1. VCu2LiSe4 [P-42m, No. 111], temperature: 300: HSE06 lattice thermal conductivity in its best direction at 300 K by the Boltzmann equation in HSE06 5.80 W/(m K), mean lattice thermal conductivity with one isotope of each element at 300 K by the Boltzmann equation in HSE06 4.98 W/(m K), share of the heat-carrying phonons' scattering that is by four-phonon collisions at 300 K by the Boltzmann equation in HSE06 20.2 %, free path beyond which half of the heat is carried at 300 K by the Boltzmann equation in HSE06 82.5 nm, lattice thermal conductivity along a at 300 K by the Boltzmann equation in HSE06 5.80 W/(m K), lattice thermal conductivity along b at 300 K by the Boltzmann equation in HSE06 5.80 W/(m K)
2. NiBaO3 [Pnma, No. 62]: HSE06 lattice thermal conductivity in its best direction at 300 K by the Boltzmann equation in HSE06 38.90 W/(m K)
3. V2TaO6 [P41, No. 76], temperature: 300: HSE06 (remark: without scattering by spins) lattice thermal conductivity in its best direction at 300 K by the Boltzmann equation in HSE06 5.22 W/(m K), mean lattice thermal conductivity with one isotope of each element at 300 K by the Boltzmann equation in HSE06 4.94 W/(m K), lattice thermal conductivity along a at 300 K by the Boltzmann equation in HSE06 4.77 W/(m K), lattice thermal conductivity along b at 300 K by the Boltzmann equation in HSE06 4.77 W/(m K), lattice thermal conductivity along c at 300 K by the Boltzmann equation in HSE06 5.22 W/(m K)
4. WB6O12 [R-3, No. 148], temperature: 300: HSE06 lattice thermal conductivity in its best direction at 300 K by the Boltzmann equation in HSE06 2.06 W/(m K), mean lattice thermal conductivity with one isotope of each element at 300 K by the Boltzmann equation in HSE06 1.85 W/(m K), share of the heat-carrying phonons' scattering that is by four-phonon collisions at 300 K by the Boltzmann equation in HSE06 33.3 %, free path beyond which half of the heat is carried at 300 K by the Boltzmann equation in HSE06 8.7 nm, lattice thermal conductivity along a at 300 K by the Boltzmann equation in HSE06 1.71 W/(m K), lattice thermal conductivity along b at 300 K by the Boltzmann equation in HSE06 1.71 W/(m K)
5. Ru2Ni2La2PbSrO12 [R3, No. 146], temperature: 300: HSE06 (remark: without scattering by spins) lattice thermal conductivity in its best direction at 300 K by the Boltzmann equation in HSE06 1.14 W/(m K), mean lattice thermal conductivity with one isotope of each element at 300 K by the Boltzmann equation in HSE06 1.11 W/(m K), lattice thermal conductivity along a at 300 K by the Boltzmann equation in HSE06 1.14 W/(m K), lattice thermal conductivity along b at 300 K by the Boltzmann equation in HSE06 1.14 W/(m K), lattice thermal conductivity along c at 300 K by the Boltzmann equation in HSE06 1.03 W/(m K)
6. Co2NiCaO6 [Cmcm, No. 63]: HSE06 lattice thermal conductivity in its best direction at 300 K by the Boltzmann equation in HSE06 57.55 W/(m K)
7. Al6Ni5O14 [C2/m, No. 12], temperature: 300: HSE06 (remark: without scattering by spins) lattice thermal conductivity in its best direction at 300 K by the Boltzmann equation in HSE06 19.51 W/(m K), mean lattice thermal conductivity with one isotope of each element at 300 K by the Boltzmann equation in HSE06 13.96 W/(m K), lattice thermal conductivity along a at 300 K by the Boltzmann equation in HSE06 12.47 W/(m K), lattice thermal conductivity along b at 300 K by the Boltzmann equation in HSE06 19.51 W/(m K), lattice thermal conductivity along c at 300 K by the Boltzmann equation in HSE06 8.98 W/(m K)
8. anti-La2O3-type Mg3Sb2, temperature: 300: HSE06 lattice thermal conductivity in its best direction at 300 K by the Boltzmann equation in HSE06 1.42 W/(m K), mean lattice thermal conductivity with one isotope of each element at 300 K by the Boltzmann equation in HSE06 1.38 W/(m K), share of the heat-carrying phonons' scattering that is by four-phonon collisions at 300 K by the Boltzmann equation in HSE06 16.3 %, free path beyond which half of the heat is carried at 300 K by the Boltzmann equation in HSE06 6.4 nm, lattice thermal conductivity along a at 300 K by the Boltzmann equation in HSE06 1.34 W/(m K), lattice thermal conductivity along b at 300 K by the Boltzmann equation in HSE06 1.34 W/(m K) [observed: thermal conductivity = 1.55 W/(m K) (single crystal, in the basal plane, steady state below 300 K)]
9. Ta2CuO6 [P21/c, No. 14], temperature: 300: HSE06 (remark: without scattering by spins) lattice thermal conductivity in its best direction at 300 K by the Boltzmann equation in HSE06 4.53 W/(m K), mean lattice thermal conductivity with one isotope of each element at 300 K by the Boltzmann equation in HSE06 4.19 W/(m K), lattice thermal conductivity along a at 300 K by the Boltzmann equation in HSE06 4.32 W/(m K), lattice thermal conductivity along b at 300 K by the Boltzmann equation in HSE06 4.08 W/(m K), lattice thermal conductivity along c at 300 K by the Boltzmann equation in HSE06 4.13 W/(m K)
10. Cd5Cu2Cs4S8 [C2, No. 5], temperature: 300: HSE06 lattice thermal conductivity in its best direction at 300 K by the Boltzmann equation in HSE06 0.49 W/(m K), mean lattice thermal conductivity with one isotope of each element at 300 K by the Boltzmann equation in HSE06 0.41 W/(m K), share of the heat-carrying phonons' scattering that is by four-phonon collisions at 300 K by the Boltzmann equation in HSE06 24.5 %, free path beyond which half of the heat is carried at 300 K by the Boltzmann equation in HSE06 3.3 nm, lattice thermal conductivity along a at 300 K by the Boltzmann equation in HSE06 0.47 W/(m K), lattice thermal conductivity along b at 300 K by the Boltzmann equation in HSE06 0.49 W/(m K)
11. Sn3Zn4O10 [Pmn21, No. 31], temperature: 300: HSE06 lattice thermal conductivity in its best direction at 300 K by the Boltzmann equation in HSE06 28.82 W/(m K), mean lattice thermal conductivity with one isotope of each element at 300 K by the Boltzmann equation in HSE06 19.69 W/(m K), share of the heat-carrying phonons' scattering that is by four-phonon collisions at 300 K by the Boltzmann equation in HSE06 5.5 %, free path beyond which half of the heat is carried at 300 K by the Boltzmann equation in HSE06 71.7 nm, lattice thermal conductivity along a at 300 K by the Boltzmann equation in HSE06 28.82 W/(m K), lattice thermal conductivity along b at 300 K by the Boltzmann equation in HSE06 10.10 W/(m K)
12. Sc2MgS4 [Fd-3m, No. 227], temperature: 300: HSE06 lattice thermal conductivity in its best direction at 300 K by the Boltzmann equation in HSE06 10.74 W/(m K), mean lattice thermal conductivity with one isotope of each element at 300 K by the Boltzmann equation in HSE06 10.83 W/(m K), share of the heat-carrying phonons' scattering that is by four-phonon collisions at 300 K by the Boltzmann equation in HSE06 6.0 %, free path beyond which half of the heat is carried at 300 K by the Boltzmann equation in HSE06 119.3 nm, lattice thermal conductivity along a at 300 K by the Boltzmann equation in HSE06 10.74 W/(m K), lattice thermal conductivity along b at 300 K by the Boltzmann equation in HSE06 10.74 W/(m K)
13. CuBe4CoO6 [P-3m1], temperature: 300: HSE06 lattice thermal conductivity in its best direction at 300 K by the Boltzmann equation in HSE06 169.67 W/(m K), mean lattice thermal conductivity with one isotope of each element at 300 K by the Boltzmann equation in HSE06 132.92 W/(m K), share of the heat-carrying phonons' scattering that is by four-phonon collisions at 300 K by the Boltzmann equation in HSE06 4.0 %, free path beyond which half of the heat is carried at 300 K by the Boltzmann equation in HSE06 75.5 nm, lattice thermal conductivity along a at 300 K by the Boltzmann equation in HSE06 169.67 W/(m K), lattice thermal conductivity along b at 300 K by the Boltzmann equation in HSE06 169.67 W/(m K)
14. ReWCaKO8 [P2/c, No. 13], temperature: 300: HSE06 lattice thermal conductivity in its best direction at 300 K by the Boltzmann equation in HSE06 1.19 W/(m K), mean lattice thermal conductivity with one isotope of each element at 300 K by the Boltzmann equation in HSE06 0.91 W/(m K), share of the heat-carrying phonons' scattering that is by four-phonon collisions at 300 K by the Boltzmann equation in HSE06 23.9 %, free path beyond which half of the heat is carried at 300 K by the Boltzmann equation in HSE06 3.8 nm, lattice thermal conductivity along a at 300 K by the Boltzmann equation in HSE06 1.11 W/(m K), lattice thermal conductivity along b at 300 K by the Boltzmann equation in HSE06 0.54 W/(m K)
15. MoSrO4 [P21/c, No. 14], temperature: 300: HSE06 lattice thermal conductivity in its best direction at 300 K by the Boltzmann equation in HSE06 1.05 W/(m K), mean lattice thermal conductivity with one isotope of each element at 300 K by the Boltzmann equation in HSE06 0.89 W/(m K), share of the heat-carrying phonons' scattering that is by four-phonon collisions at 300 K by the Boltzmann equation in HSE06 16.7 %, free path beyond which half of the heat is carried at 300 K by the Boltzmann equation in HSE06 3.9 nm, lattice thermal conductivity along a at 300 K by the Boltzmann equation in HSE06 0.68 W/(m K), lattice thermal conductivity along b at 300 K by the Boltzmann equation in HSE06 0.93 W/(m K) [observed: MoSrO4 (I41/a): thermal conductivity = 4.2 W/(m K) (in the basal plane, 300 K)]
16. CrF2 [P21/c, No. 14], temperature: 300: HSE06 (remark: without scattering by spins) lattice thermal conductivity in its best direction at 300 K by the Boltzmann equation in HSE06 9.74 W/(m K), mean lattice thermal conductivity with one isotope of each element at 300 K by the Boltzmann equation in HSE06 5.65 W/(m K), lattice thermal conductivity along a at 300 K by the Boltzmann equation in HSE06 6.50 W/(m K), lattice thermal conductivity along b at 300 K by the Boltzmann equation in HSE06 5.13 W/(m K), lattice thermal conductivity along c at 300 K by the Boltzmann equation in HSE06 4.22 W/(m K)
17. anatase TiO2 [I41/amd], temperature: 300: HSE06 lattice thermal conductivity in its best direction at 300 K by the Boltzmann equation in HSE06 12.32 W/(m K), mean lattice thermal conductivity with one isotope of each element at 300 K by the Boltzmann equation in HSE06 10.34 W/(m K), share of the heat-carrying phonons' scattering that is by four-phonon collisions at 300 K by the Boltzmann equation in HSE06 12.2 %, free path beyond which half of the heat is carried at 300 K by the Boltzmann equation in HSE06 22.8 nm, lattice thermal conductivity along a at 300 K by the Boltzmann equation in HSE06 12.32 W/(m K), lattice thermal conductivity along b at 300 K by the Boltzmann equation in HSE06 12.32 W/(m K) [observed: TiO2 (I41/amd): thermal conductivity = 13.9 W/(m K) (film, 345 nm, in the basal plane, 295 K, beam-offset time-domain thermoreflectance)]
18. stannite GaZn2CuSe4, temperature: 300: HSE06 lattice thermal conductivity in its best direction at 300 K by the Boltzmann equation in HSE06 9.23 W/(m K), mean lattice thermal conductivity with one isotope of each element at 300 K by the Boltzmann equation in HSE06 8.61 W/(m K), share of the heat-carrying phonons' scattering that is by four-phonon collisions at 300 K by the Boltzmann equation in HSE06 12.9 %, free path beyond which half of the heat is carried at 300 K by the Boltzmann equation in HSE06 133.1 nm, lattice thermal conductivity along a at 300 K by the Boltzmann equation in HSE06 8.10 W/(m K), lattice thermal conductivity along b at 300 K by the Boltzmann equation in HSE06 8.10 W/(m K)
19. Ti3Nd4O12 [R-3, No. 148], temperature: 300: HSE06 lattice thermal conductivity in its best direction at 300 K by the Boltzmann equation in HSE06 2.02 W/(m K), mean lattice thermal conductivity with one isotope of each element at 300 K by the Boltzmann equation in HSE06 1.95 W/(m K), share of the heat-carrying phonons' scattering that is by four-phonon collisions at 300 K by the Boltzmann equation in HSE06 23.5 %, free path beyond which half of the heat is carried at 300 K by the Boltzmann equation in HSE06 3.4 nm, lattice thermal conductivity along a at 300 K by the Boltzmann equation in HSE06 2.02 W/(m K), lattice thermal conductivity along b at 300 K by the Boltzmann equation in HSE06 2.02 W/(m K)
20. monoclinic ScOF [P21/c], temperature: 300: HSE06 lattice thermal conductivity in its best direction at 300 K by the Boltzmann equation in HSE06 8.65 W/(m K), mean lattice thermal conductivity with one isotope of each element at 300 K by the Boltzmann equation in HSE06 7.21 W/(m K), share of the heat-carrying phonons' scattering that is by four-phonon collisions at 300 K by the Boltzmann equation in HSE06 8.1 %, free path beyond which half of the heat is carried at 300 K by the Boltzmann equation in HSE06 8.4 nm, lattice thermal conductivity along a at 300 K by the Boltzmann equation in HSE06 5.73 W/(m K), lattice thermal conductivity along b at 300 K by the Boltzmann equation in HSE06 7.26 W/(m K)
21. Sc2S3 [C2/m], temperature: 300: HSE06 lattice thermal conductivity in its best direction at 300 K by the Boltzmann equation in HSE06 7.87 W/(m K), mean lattice thermal conductivity with one isotope of each element at 300 K by the Boltzmann equation in HSE06 5.06 W/(m K), share of the heat-carrying phonons' scattering that is by four-phonon collisions at 300 K by the Boltzmann equation in HSE06 6.2 %, free path beyond which half of the heat is carried at 300 K by the Boltzmann equation in HSE06 40.6 nm, lattice thermal conductivity along a at 300 K by the Boltzmann equation in HSE06 3.94 W/(m K), lattice thermal conductivity along b at 300 K by the Boltzmann equation in HSE06 7.87 W/(m K)
22. CuAu-type GaCuSe2, temperature: 300: HSE06 lattice thermal conductivity in its best direction at 300 K by the Boltzmann equation in HSE06 8.82 W/(m K), mean lattice thermal conductivity with one isotope of each element at 300 K by the Boltzmann equation in HSE06 8.18 W/(m K), share of the heat-carrying phonons' scattering that is by four-phonon collisions at 300 K by the Boltzmann equation in HSE06 13.1 %, free path beyond which half of the heat is carried at 300 K by the Boltzmann equation in HSE06 137.7 nm, lattice thermal conductivity along a at 300 K by the Boltzmann equation in HSE06 8.82 W/(m K), lattice thermal conductivity along b at 300 K by the Boltzmann equation in HSE06 8.82 W/(m K)
23. SnZn2ON2 [I-4m2, No. 119], temperature: 300, grain: 20: HSE06 lattice thermal conductivity in its best direction at 300 K by the Boltzmann equation in HSE06 58.83 W/(m K), mean lattice thermal conductivity with one isotope of each element at 300 K by the Boltzmann equation in HSE06 59.21 W/(m K), share of the heat-carrying phonons' scattering that is by four-phonon collisions at 300 K by the Boltzmann equation in HSE06 6.7 %, free path beyond which half of the heat is carried at 300 K by the Boltzmann equation in HSE06 224.8 nm, lattice thermal conductivity along a at 300 K by the Boltzmann equation in HSE06 58.83 W/(m K), lattice thermal conductivity along b at 300 K by the Boltzmann equation in HSE06 58.83 W/(m K)
24. Y3TbO6 [Ia-3, No. 206], temperature: 300: HSE06 lattice thermal conductivity in its best direction at 300 K by the Boltzmann equation in HSE06 10.28 W/(m K), mean lattice thermal conductivity with one isotope of each element at 300 K by the Boltzmann equation in HSE06 10.34 W/(m K), share of the heat-carrying phonons' scattering that is by four-phonon collisions at 300 K by the Boltzmann equation in HSE06 2.0 %, free path beyond which half of the heat is carried at 300 K by the Boltzmann equation in HSE06 130.0 nm, lattice thermal conductivity along a at 300 K by the Boltzmann equation in HSE06 10.28 W/(m K), lattice thermal conductivity along b at 300 K by the Boltzmann equation in HSE06 10.28 W/(m K)
25. In2ZnRbP3 [P42/mmc, No. 131], temperature: 300: HSE06 lattice thermal conductivity in its best direction at 300 K by the Boltzmann equation in HSE06 1.21 W/(m K), mean lattice thermal conductivity with one isotope of each element at 300 K by the Boltzmann equation in HSE06 1.12 W/(m K), share of the heat-carrying phonons' scattering that is by four-phonon collisions in HSE06 at 300 K 19 %, free path beyond which half of the heat is carried at 300 K by the Boltzmann equation in HSE06 3.5 nm, lattice thermal conductivity along a at 300 K by the Boltzmann equation in HSE06 1.06 W/(m K), lattice thermal conductivity along b at 300 K by the Boltzmann equation in HSE06 1.06 W/(m K)
26. chalcopyrite MgSiN2, temperature: 300: HSE06 lattice thermal conductivity in its best direction at 300 K by the Boltzmann equation in HSE06 65.75 W/(m K), mean lattice thermal conductivity with one isotope of each element at 300 K by the Boltzmann equation in HSE06 67.39 W/(m K), share of the heat-carrying phonons' scattering that is by four-phonon collisions at 300 K by the Boltzmann equation in HSE06 2.0 %, free path beyond which half of the heat is carried at 300 K by the Boltzmann equation in HSE06 123.7 nm, lattice thermal conductivity along a at 300 K by the Boltzmann equation in HSE06 65.75 W/(m K), lattice thermal conductivity along b at 300 K by the Boltzmann equation in HSE06 65.75 W/(m K) [observed: MgSiN2 (Pna21): thermal conductivity = 23 W/(m K) (polycrystal, 300 K)]
27. RuBa2O5 [I4mm, No. 107], temperature: 300: HSE06 lattice thermal conductivity in its best direction at 300 K by the Boltzmann equation in HSE06 1.50 W/(m K), mean lattice thermal conductivity with one isotope of each element at 300 K by the Boltzmann equation in HSE06 1.46 W/(m K), share of the heat-carrying phonons' scattering that is by four-phonon collisions at 300 K by the Boltzmann equation in HSE06 12.8 %, free path beyond which half of the heat is carried at 300 K by the Boltzmann equation in HSE06 10.4 nm, lattice thermal conductivity along a at 300 K by the Boltzmann equation in HSE06 1.50 W/(m K), lattice thermal conductivity along b at 300 K by the Boltzmann equation in HSE06 1.50 W/(m K)
28. Be4CdTe5 [I-4m2, No. 119], temperature: 300: HSE06 lattice thermal conductivity in its best direction at 300 K by the Boltzmann equation in HSE06 15.40 W/(m K), mean lattice thermal conductivity with one isotope of each element at 300 K by the Boltzmann equation in HSE06 13.51 W/(m K), share of the heat-carrying phonons' scattering that is by four-phonon collisions at 300 K by the Boltzmann equation in HSE06 9.2 %, free path beyond which half of the heat is carried at 300 K by the Boltzmann equation in HSE06 65.1 nm, lattice thermal conductivity along a at 300 K by the Boltzmann equation in HSE06 15.40 W/(m K), lattice thermal conductivity along b at 300 K by the Boltzmann equation in HSE06 15.40 W/(m K)
29. Ga6InN7 [I-4m2, No. 119], temperature: 300: HSE06 lattice thermal conductivity in its best direction at 300 K by the Boltzmann equation in HSE06 112.54 W/(m K), mean lattice thermal conductivity with one isotope of each element at 300 K by the Boltzmann equation in HSE06 115.73 W/(m K), share of the heat-carrying phonons' scattering that is by four-phonon collisions at 300 K by the Boltzmann equation in HSE06 4.8 %, free path beyond which half of the heat is carried at 300 K by the Boltzmann equation in HSE06 150.3 nm, lattice thermal conductivity along a at 300 K by the Boltzmann equation in HSE06 112.54 W/(m K), lattice thermal conductivity along b at 300 K by the Boltzmann equation in HSE06 112.54 W/(m K)
30. Li2CuVS4 [P-42m], temperature: 300: HSE06 lattice thermal conductivity in its best direction at 300 K by the Boltzmann equation in HSE06 9.99 W/(m K), mean lattice thermal conductivity with one isotope of each element at 300 K by the Boltzmann equation in HSE06 5.51 W/(m K), share of the heat-carrying phonons' scattering that is by four-phonon collisions at 300 K by the Boltzmann equation in HSE06 21.7 %, free path beyond which half of the heat is carried at 300 K by the Boltzmann equation in HSE06 53.1 nm, lattice thermal conductivity along a at 300 K by the Boltzmann equation in HSE06 3.21 W/(m K), lattice thermal conductivity along b at 300 K by the Boltzmann equation in HSE06 3.21 W/(m K)
31. Be3As2 [P-1, No. 2], temperature: 300: HSE06 lattice thermal conductivity in its best direction at 300 K by the Boltzmann equation in HSE06 10.54 W/(m K), mean lattice thermal conductivity with one isotope of each element at 300 K by the Boltzmann equation in HSE06 7.25 W/(m K), share of the heat-carrying phonons' scattering that is by four-phonon collisions at 300 K by the Boltzmann equation in HSE06 13.3 %, free path beyond which half of the heat is carried at 300 K by the Boltzmann equation in HSE06 23.1 nm, lattice thermal conductivity along a at 300 K by the Boltzmann equation in HSE06 6.32 W/(m K), lattice thermal conductivity along b at 300 K by the Boltzmann equation in HSE06 10.51 W/(m K)
32. ordered In0.125Ga0.875N [Cm, No. 8]: HSE06 lattice thermal conductivity in its best direction at 300 K by the Boltzmann equation in HSE06 103.72 W/(m K), rise in the lattice thermal conductivity in HSE06 at 300 K with one isotope of each element 13.2 %